Simulation summary

According to LDA, rhombohedral germanium telluride (uniaxial [1-100] strain of -1%) has a minimum optical phonon frequency ω_min at the Γ point (imaginary modes negative) of 84.20 1/cm.
According to HSEsol, TaTi3C2 (Pm) (fixed HfTi3C2 cell) has a theoretical band gap Eg of 0.00 eV.
At the HSE06 level, K2AuCl4 (P4/mmm) (remark: doubtful: a missing or small moment may come from starting with too little spin, or none) shows a theoretical band gap Eg of 0.00 eV.
At the PET-OMat-S (machine-learned potential) level, InGa5Sb6 (P3m1) (-1% biaxial strain in the (10-10) plane) shows a minimum optical phonon frequency ω_min at the Γ point (imaginary modes negative) of 24.65 1/cm.
According to BEEF-vdW, SrMgAg2 (R-3m) has an average volume per atom of 27.2 Å³ per atom.
According to LDA, zinc silicate (I-42m) has a mh* (harmonic average over directions) of 1.596 m₀, an isotropic shear modulus μ (Hill approximation) of 33.20 GPa, a VRH Young's modulus of 90.65 GPa, a stiffness matrix element C11 of 152.9 GPa and a stiffness matrix element C12 of 96.46 GPa.
At the HSEsol+SOC level, TiW2Al2 (P4/mbm) shows a theoretical band gap Eg of 0.00 eV.
According to vdW-DF-C09, NaCl-type yttrium arsenide has an average volume per atom of 23.9 Å³ per atom. In experiments on YAs (Fm-3m), the volume is 24.21 Å³/atom (diffraction).
At the PBEsol level, Ti4GaGe (P-6m2) shows a formation energy per atom of -0.55 eV atom⁻¹.
At the PET-OMat-S (machine-learned potential) level, PdAuIn2 (P-3m1) shows a B0 of 71 GPa.
At the r²SCAN level, Mg3ZnO4 (Pmm2) (biaxial ε∥ = -1.5%, (001) plane) shows a longest Mg bond length in the first coordination shell of 2.078 angstrom and a strain perpendicular to the (001) plane of 1.712 %.
At the PET-OMAD-S (machine-learned potential) level, zircon-type scandium vanadate shows a stiffness matrix element C44 of 23.81 GPa, a highest Γ-point phonon frequency of the simulation cell of 912.4 1/cm, a Poisson's ratio νH in the Hill approximation of 0.369, a polycrystalline P-wave velocity of 7.433 km/s, an aggregate shear-wave velocity VS of 3.383 km/s and a Debye temperature from elastic constants of 501.4 K.
According to r²SCAN, CdLaY (Cmcm) has a formation energy per atom of -0.25 eV atom⁻¹.
At the PET-OMAD-S (machine-learned potential) level, CaWO4 (P2/c) shows an average volume per atom of 12.7 Å³ per atom. In the lab, CaWO4 (I41/a) shows a volume of 13.02 Å³/atom (298 K, diffraction).
At the PBEsol level, Ag2AlAsS4 (P1) (biaxial ε∥ = +2.4%, (001) plane) (remark: without LO-TO splitting) shows a highest Γ-point phonon frequency of 461 1/cm.
According to B3LYP+SOC, Au2CdI4 (I-42m) (fixed Ag2CdI4 cell) (remark: without LO-TO splitting) has a highest Γ-point phonon frequency of 122 1/cm.
According to r²SCAN, In3Ga2As2Sb3 (R3m) (remark: without LO-TO splitting) has a highest Γ-point phonon frequency of 246 1/cm.
At the PBEsol level, Ge3Se (Cmcm) shows an average volume per atom of 19.9 Å³ per atom.
According to PET-OMAD-S (machine-learned potential), VW2B2 (P4/mbm) has a formation energy per atom of -0.56 eV atom⁻¹.
According to LAK, Ag (Fm-3m) (+3% biaxial strain in the (111) plane) has an average DOS within approximately ±0.2 eV of the Fermi level of 0.278 states/eV per atom, an average vF of 14.41 10⁵ m/s, a directionally averaged bare plasma frequency of 8.827 eV, an unscreened plasma energy in the basal plane of 8.791 eV, an intraband plasma energy for polarisation parallel to the c axis of 8.898 eV and an orientation-averaged ρλ product of 9.330 10⁻¹⁶ Ω m². In experiments on unstrained Ag (Fm-3m), the plasma energy is 9.2 eV (Drude fit with constant interband permittivity), the plasma energy is 9.02 eV (Drude fit to optical data) and the plasma energy is 8.88 eV (Drude fit to reflectance).
At the PBEsol on HSE06 bands+SOC level, SnSi3 (P-4m2) (uniaxial [100] strain of +3%) (remark: doubtful) shows a spherically averaged electron mobility μn (300 K) of 234.4 cm²/Vs, a longitudinal electron mobility (parallel to stress, 300 K) of 541.6 cm²/Vs, a μn (⊥ stress, avg., 300 K) of 80.79 cm²/Vs, a directionally averaged hole mobility at 300 K of 2076 cm²/Vs, a longitudinal hole mobility μh (along the stress, T = 300 K) of 349.4 cm²/Vs and a 300 K mobility of holes averaged over directions perpendicular to the stress of 2940 cm²/Vs.
At the PET-OMat-S (machine-learned potential) level, Ga7P5As2 (R3m) shows an isotropic shear modulus μ (Hill approximation) of 45.72 GPa, a VRH Young's modulus of 112.8 GPa, a stiffness matrix element C11 of 138.8 GPa, a stiffness matrix element C12 of 40.63 GPa, a stiffness matrix element C13 of 31.51 GPa and a stiffness matrix element C33 of 150.0 GPa.
At the PBEsol level, Sc5InAlN7 (R3m) (remark: without LO-TO splitting) shows a highest Γ-point phonon frequency of 680 1/cm.
At the EAM (force field) level, Ta2NiAl3 (R-3m) (remark: doubtful: it relaxed to a cell whose proportions differ from the given one's by over 8%) shows a stiffness matrix element C44 of 33.62 GPa, a Poisson's ratio νH in the Hill approximation of 0.366, a polycrystalline P-wave velocity of 4.442 km/s, an aggregate shear-wave velocity VS of 2.040 km/s and a Debye temperature from elastic constants of 271.8 K.